DFT-r2SCAN run on α-pentatantalum trisilicide in #140 finished: volume = 15.8 Å³/atom [expt.: volume = 15.44 Å³/atom (diffraction)]